Computed values

Formula; Space group; Functional; Remark; Result; experiment
demicheleite-(I) (bismuth sulfide iodide); Pnma; HSE06+D3; -; "lattice constant a 8.318 Å; length of lattice vector b 4.122 Å; c 10.015 Å"; a = 8.513, b = 4.176, c = 10.262 Å (powder X-ray diffraction, on the paper's own axes)
Cs2Sb; Pnma; AM05; it relaxed far from the starting structure; "lattice constant a 16.474 Å; length of lattice vector b 6.516 Å; c 10.954 Å"; a = 15.985, b = 6.319, c = 10.995 Å (diffraction, on the paper's own axes)
Zn2CaN2; P-3m1; optB88-vdW; -; "lattice constant a 3.459 Å; c 6.012 Å"; a = 3.464, c = 6.01 Å (powder X-ray diffraction)
HoN (holmium mononitride); Fm-3m; RPBE; -; lattice constant a 4.913 Å; a = 4.87 Å (powder)
SrHfO3; Pnma; AM05; -; "lattice constant a 5.789 Å; length of lattice vector b 8.142 Å; c 5.748 Å"; a = 4.069 Å (perovskite, on the paper's own axes)
cubic potassium tantalum oxide; -; optB88-vdW; -; lattice constant a 4.012 Å; a = 3.989 Å (cubic perovskite)
Heusler TiRu2Si; -; DFT (PBEsol); -; lattice constant a 5.938 Å; a = 5.96 Å (L2_1, powder, XRD Rietveld refinement)
SrCu2O2; I41/amd; HSEsol; -; "lattice constant a 5.407 Å; c 9.728 Å"; a = 5.48, c = 9.82 Å
cubic Laves phase Ir2Ho; -; r²SCAN+D3; -; lattice constant a 7.477 Å; a = 7.49 Å (C15 Cu2Mg type)
tetragonal perovskite lead titanium oxide; -; hybrid DFT (HSE06); -; "lattice constant a 3.809 Å; c 4.663 Å"; a = 3.9 Å (tetragonal perovskite, ceramic, 300 K, powder XRD)
AlOCl (aluminum oxide chloride); Pmmn; hybrid DFT (HSE06); -; "lattice constant a 3.142 Å; length of lattice vector b 3.623 Å; c 8.804 Å"; a = 3.61, b = 3.62, c = 7.67 Å (diffraction, on the paper's own axes)
rocksalt lithium iodide; -; PBE+D3; -; lattice constant a 5.862 Å; a = 6.012 Å (300 K)
C-type dysprosium(III) oxide; -; PBE0; -; lattice constant a 10.598 Å; a = 10.667 Å (cubic C-type (bixbyite))
Ba3GeS5; Pnma; HSE06+D3; -; "lattice constant a 11.808 Å; length of lattice vector b 9.463 Å; c 8.486 Å"; a = 12.053, b = 9.55, c = 8.598 Å (296 K, diffraction, on the paper's own axes)
CsSbS2; P2_1/c; HSEsol; -; "lattice constant a 7.569 Å; length of lattice vector b 9.814 Å; c 7.012 Å; unit cell parameter beta 101.59 deg"; a = 7.715, c = 7.059 Å (structure determination, on the paper's own axes)
hexagonal Mn5Si3; -; DFT (PBEsol); -; "lattice constant a 6.681 Å; c 4.567 Å"; a = 6.898, c = 4.802 Å (hexagonal D8_8)
MnP-type PtGe; Pnma; hybrid DFT (HSE06); -; "lattice constant a 5.993 Å; length of lattice vector b 3.524 Å; c 6.147 Å"; a = 5.732, b = 3.701, c = 6.088 Å (diffraction, on the paper's own axes)
Rb2CuCl4 (rubidium tetrachlorocuprate(II)); Cmce; rVV10; -; "lattice constant a 15.693 Å; length of lattice vector b 7.087 Å; c 7.088 Å"; a = 15.54 Å (295 K, neutron powder diffraction, on the paper's own axes)
Al2Fe3Si4; Cmcm; optB86b-vdW; -; "lattice constant a 3.641 Å; length of lattice vector b 12.181 Å; c 10.048 Å"; a = 3.669, b = 12.385, c = 10.147 Å (293 K, diffraction, on the paper's own axes)
cubic Laves phase Co2Nb; -; DFT (PBEsol); -; lattice constant a 6.645 Å; a = 6.784 Å (X-ray powder diffraction)
Ga3Rh; P4_2/mnm; vdW-DF-cx; -; "lattice constant a 6.484 Å; c 6.579 Å"; a = 6.481, c = 6.527 Å (powder XRD)
Cu2MgSiS4; Pmn21; BLYP; -; "lattice constant a 7.700 Å; length of lattice vector b 6.606 Å; c 6.321 Å"; a = 7.563, b = 6.448, c = 6.179 Å (single crystal, single-crystal X-ray diffraction, on the paper's own axes)
sulvanite VCu3S4; -; r²SCAN0; -; lattice constant a 5.421 Å; a = 5.38 Å (H2_4, diffraction)
marcasite-type osmium diantimonide; -; HSE06+D3; -; "lattice constant a 5.880 Å; length of lattice vector b 6.617 Å; c 3.149 Å"; a = 5.941, b = 6.687, c = 3.211 Å (diffraction, on the paper's own axes)
rocksalt calcium sulphide; Fm-3m; r²SCAN+rVV10; -; lattice constant a 5.674 Å; a = 5.69 Å (powder, X-ray diffraction)
VAgK2S4; Fddd; revTPSS; -; "lattice constant a 5.747 Å; length of lattice vector b 13.119 Å; c 22.591 Å"; a = 5.807, b = 12.939, c = 22.296 Å (diffraction, on the paper's own axes)
alpha-magnesium dihydride; -; r²SCAN+D4; -; "lattice constant a 4.464 Å; c 2.990 Å"; a = 4.517, c = 3.021 Å (rutile, 298 K)
NbF5 (niobium(V) fluoride); C2/m; BEEF-vdW; -; "lattice constant a 9.822 Å; length of lattice vector b 14.688 Å; c 5.295 Å; unit cell parameter beta 94.58 deg"; a = 9.627, b = 14.456, c = 5.128 Å (293 K, powder XRD, on the paper's own axes)
Nb5Ge3; I4/mcm; vdW-DF3-opt2; -; "lattice constant a 10.165 Å; c 5.128 Å"; a = 10.14, c = 5.15 Å (W5Si3 type)
AuLaSb2; P4/nmm; MS2; -; "lattice constant a 4.429 Å; c 10.422 Å"; a = 4.436, c = 10.432 Å (diffraction)
CrB-type yttrium monosilicide; -; DFT (PBEsol); -; "lattice constant a 4.237 Å; length of lattice vector b 10.460 Å"; a = 4.25, c = 3.83 Å (on the paper's own axes)
orthorhombic lanthanum gallium oxide; Pnma; vdW-DF3-opt2; -; "lattice constant a 5.525 Å; length of lattice vector b 7.812 Å; c 5.532 Å"; a = 3.875 Å (perovskite, on the paper's own axes)